First-principles data

Compound, Symmetry, Case, measured, Functional, Remark, Calculated band-gap energy [eV]
Sc2OSeF2, R-3m, -, -, DFT-PBEsol, -, 1.48
PtAgIrNb, No. 47, using the NbIrRhPt cell parameters, -, DFT-r2SCAN, -, 0.00
chloromagnesite (magnesium chloride), -, "+1.8% shear, axes [11̄00] and [112̄0]", unstrained MgCl2 (R-3m): band gap 9.2 eV, SOGGA11-X, -, 8.91
silicon phosphide (SiP), No. 166, -1% (0001) biaxial strain, unstrained SiP (Cmc21): band gap 1.71 eV, DFT (LDA), -, 0.36
silicon monotelluride (SiTe), No. 36, -2% (010) biaxial strain, "unstrained SiTe (amorphous): optical gap 1.24 eV (mobility edge to mobility edge transition, pump-probe reflectivity)", MN12-SX, -, 1.10
hafnium diselenide (HfSe₂), No. 186, -, HfSe2 (1T): band gap 1.1 eV (indirect), BEEF-vdW, -, 0.69
Ga₂Au₂Ba, No. 139, -, -, HSE12, -, 0.00
K2Na2MgZn3P4, Fmm2, +3% uniaxial strain along [100], -, DFT-HSE06, -, 1.57
Zr5Hg, P4/mmm, -, -, HISS, -, 0.00
Al₅Cu₃, No. 187, using the Ag₃Al₅ cell parameters, -, WC, -, 0.00
copper metasilicate (CuSiO₃), No. 51, "under uniaxial strain of +3% in the [010] direction, other dimensions fixed", "unstrained CuSiO3 (dehydrated dioptase, R-3): band gap 3.52 eV (powder, 300 K, UV-VIS reflectance)", r2SCAN+rVV10, not the ground state, 1.33
Cu₂InLaO₄, No. 164, using the LaYCu₂O₄ cell parameters, -, GW (G0W0 from r2SCAN), -, 1.26